{"compound": "ScCoP", "space_group": "P31m", "system": "neutral Co vacancy, 27-atom cell, from the pure elements", "method": "WC", "remark": "doubtful: it includes the strain energy of another functional's geometry", "formation energy [eV]": 1.28}
{"compound": "Y2CBr2", "space_group": "R-3m", "method": "r2SCAN+D3(BJ)", "a-axis lattice constant [Å]": 3.749, "lattice constant c [Å]": 29.14, "experimental value": "a = 3.755, c = 29.125 Å (3-layer polytype)"}
{"compound": "Cs3MnO3", "space_group": "P1", "method": "r2SCAN", "largest atomic spin magnetic moment [μ_B]": 3.170}
{"compound": "SrHfPt(100) surface", "space_group": "P4/nmm", "system": "film thickness 7.0 Å", "method": "PBEsol", "D(E) averaged from about 0.2 eV below to about 0.2 eV above EF [states/eV per atom]": 1.342}